With HSE06@PBE, we obtain for WSTe in R3m, #160 a calculated lowest direct bandgap of 2.177 eV.
With r2SCAN meta-GGA, we obtain for ordered Sn0.4Si0.6 in C2/m, #12 (applied [001]–[010] shear of +2.4%) a calculated lowest direct bandgap of 0.454 eV.
Measurements on In0.5Ga0.5N (alloy, wurtzite, P63mc) find a band gap of 1.75 eV (film, 295 K, optical absorption). Calculations on ordered In0.5Ga0.5N in R-3m, #166 with HSE03 yield a calculated lowest direct bandgap of 1.435 eV.
In the lab, unstrained LaLuO3 (perovskite, Pnma) shows an optical gap of 5.6 eV. With HSE06@PBE, we obtain for LaLuO3 in P3m1 (-2.4% biaxial strain in the (0001) plane, other dimensions held) a calculated lowest direct bandgap of 6.399 eV.
Calculations on RbAlO2 (rubidium aluminate) in Fd-3m, #227 with DFT-LDA yield a calculated lowest direct bandgap of 3.255 eV.
Calculations on Y3Sc2Al2N7 (yttrium scandium aluminum nitride) in R3m, #160 (biaxially strained by -0.5% in the (0001) plane) with r2SCAN meta-GGA yield a calculated lowest direct bandgap of 1.303 eV.
With RPBE, we obtain for Mg3Zn3S4Se2 in Cm (on the lattice of Mg3Cd3S4Se2) a calculated lowest direct bandgap of 1.514 eV.
Experiment gives Si3N4 (Fd-3m) at ambient pressure a band gap of 5.05 eV. Calculations on willemite-II silicon nitride (4 GPa) with MS2 yield a calculated lowest direct bandgap of 4.733 eV.
With DFT-LDA, we obtain for Mo2SSeTe2 in P3m1, #156 a calculated lowest direct bandgap of 0.947 eV.
With PBE0@PBE, we obtain for ordered Ge0.125Si0.875C in P3m1, #156 a calculated lowest direct bandgap of 5.048 eV.
When SiO2 (P42/mnm) is measured, the optical gap is 8.75 eV (single crystal, 290 K, optical absorption threshold). With GW (G₀W₀@PBE), we obtain for fluorite-type SiO2 in Fm-3m a calculated lowest direct bandgap of 3.515 eV.
With HSE06@PBE, we obtain for HgF2 in P42/mnm a calculated lowest direct bandgap of 3.217 eV.
Measurements on WSSe (alloy, P63/mmc) find an optical gap of 1.77 eV (1 layer, micro-photoluminescence peak). Calculations on WSSe in Cm (+3% uniaxial strain along [010], other dimensions held) with vdW-DF-cx yield a calculated lowest direct bandgap of 1.415 eV.
Calculations on ordered Sn0.5Ge2.5N4 in R-3m, #166 with HSE06@PBE yield a calculated lowest direct bandgap of 2.166 eV.
With HSE06@PBE, we obtain for ordered Ga0.125Al0.875N in P3m1, #156 (biaxially strained by -2.25% in the (0001) plane, cell otherwise fixed) a calculated lowest direct bandgap of 4.937 eV.
Experiment gives unstrained Se (P3221) a smallest direct gap of 1.95 eV (at an unstated temperature). With HSE06@PBE, we obtain for trigonal selenium in P3_121, #152 (+1% [11-20] uniaxial strain) a calculated lowest direct bandgap of 1.718 eV.